First-principles data

Calculations on the (11-20) surface plane of ordered Mg0.25Cd0.5Hg0.25Te (No. 160) (9.2 Å thin film) with HISS yield a computed smallest direct gap of 2.343 eV.
With GGA-PBEsol, we obtain for a neutral vacant yttrium site (Va_Y) in Ba3MgY3Se8 (No. 166) (30-atom host supercell, chemical potentials taken from the elemental phases) a formation energy of 5.34 eV.
Calculations on an oxygen-on-nitrogen substitution (O_N) (site 4 of 4) in Hf5TiN6 (No. 10) (site fraction 1/12) with HSE yield a density of states within about 0.4 eV of the Fermi level of 0.279 states/eV per atom.
Calculations on ZrTiSn (No. 189) with PET-MAD-S 1.6 (machine-learned potential) yield a bulk modulus of 104 GPa.
Calculations on diindium tritelluride (No. 167) with HSE yield a density of states within about 0.2 eV of the Fermi level of 0.117 states/eV per atom.
Calculations on the (110) surface plane of TiNi2Ga (No. 123) (4.3 Å thin film) with HSE yield a density of states within about 0.2 eV of the Fermi level of 0.457 states/eV per atom.
Calculations on a tantalum-on-molybdenum substitution (Ta_Mo) in TiWMo2Co12 (No. 187) (site fraction 1/6) with r²SCAN yield a lattice constant a of 5.052 Å, a lattice constant c of 8.107 Å, a mean distance from the doped site to its 12 nearest neighbours of 2.553 Å and a change in volume per atom of 0.377 %.
With HLE17, we obtain for an aluminum-on-silicon substitution (Al_Si) in CdSnSiO5 (No. 15) (site fraction 1/4) a net spin moment of the cell of 0.999 μB and a largest spin moment on one atom of 0.254 μB.
Calculations on I substituting for Se (next to 1 Pd and 3 Rh) in Rh5PdSe8 (F222) (1 in 16) with GGA-PBEsol yield a density of states within about 0.4 eV of the Fermi level of 0.532 states/eV per atom.
Calculations on WMo2STeSe4 (No. 8) with r²SCAN+rVV10 yield a mean distance from Se to its 3 nearest neighbours of 2.535 Å and a mean distance from Te to its 3 nearest neighbours of 2.708 Å.
With SevenNet-0 (machine-learned potential), we obtain for a sulfur-on-oxygen substitution (S_O) in CaLa2O4 (No. 227) (site fraction 1/32) a substitution energy of 2.26 eV.
Calculations on the (110) surface plane of Sr2ZnPAs (No. 36) (12.2 Å thin film) with PET-OMAD-S+D3(BJ) (machine-learned potential) yield a surface energy of 1.26 J/m².
With GGA-PBEsol, we obtain for the (100) surface plane of neptunium (No. 129) (11.4 Å thin film) a density of states within about 0.2 eV of the Fermi level of 2.804 states/eV per atom.
Calculations on the (110) surface of BeCu (Pm-3m) (3.8 Å film) with r²SCAN yield a surface energy of 1.92 J/m².
With r²SCAN, we obtain for ordered Hf0.75Ti0.25RhSi (No. 6) a density of 10.01 g/cm³, a mean distance to the nearest neighbour of 2.523 Å, a lattice constant a of 6.437 Å, a lattice constant b of 3.877 Å, a lattice constant c of 7.365 Å and a β of the conventional cell of 90.24 °.
With TM, we obtain for Rb3MoSe4 (No. 217) a magnetic moment of 0.12 μB per atom.
With BEEF-vdW, we obtain for HgIrCl6 (No. 5) (remark: doubtful: it includes the strain energy of another functional's geometry) a formation energy of -0.56 eV per atom.
With WC, we obtain for the (11-20) surface plane of magnesium cyanamide (No. 194) (6.5 Å thin film) an electron affinity of 2.07 eV.
Calculations on calcium tin oxide (No. 63) with MACE-MPA-0 (machine-learned potential) yield a shear modulus (Hill average) of 64.28 GPa, a Young's modulus (Hill average) of 165.1 GPa, a Poisson's ratio (Hill average) of 0.284, a longitudinal speed of sound in a polycrystal of 6.262 km/s, a transverse speed of sound in a polycrystal of 3.437 km/s and an elastic Debye temperature of 490.0 K. In the lab, CaSnO3 (Pnma) shows a shear modulus of 89.3 GPa (powder, ultrasonic interferometry). In the lab, CaSnO3 (orthorhombic, Pnma) shows a longitudinal speed of sound of 6.97 km/s (polycrystal) and a transverse speed of sound of 4.02 km/s (polycrystal).
Calculations on CaNi4Ge6 (I-42m) with MACE-MPA-0 (machine-learned potential) (remark: without LO-TO splitting) yield a highest zone-center phonon of 268 cm⁻¹.
With SevenNet-0 (machine-learned potential), we obtain for ordered BeMg0.5Zn0.5Ge2N4 (No. 6) a shear modulus (Hill average) of 93.97 GPa, a Young's modulus (Hill average) of 237.6 GPa, a highest zone-centre vibration of the computed cell of 757.7 cm⁻¹, an energy of mixing from BeZnGe2N4 and BeMgGe2N4 in the Ama2 structure of -0.943 meV/atom, a Poisson's ratio (Hill average) of 0.264 and a longitudinal speed of sound in a polycrystal of 7.676 km/s.
With LDA, we obtain for a two-dimensional (2D) nanosheet of CaSb2O4 (No. 12) (2 ML) an ionization energy of 5.13 eV.
Calculations on Fe3Ni (No. 71) with PET-OMat-S (machine-learned potential) yield a volume of 11.5 Å³ per atom.
Calculations on the (110) surface plane of BaPtPdAl2 (No. 67) (4.5 Å thin film) with v2-sregTM (remark: doubtful) yield a density of states within about 0.2 eV of the Fermi level of 0.515 states/eV per atom.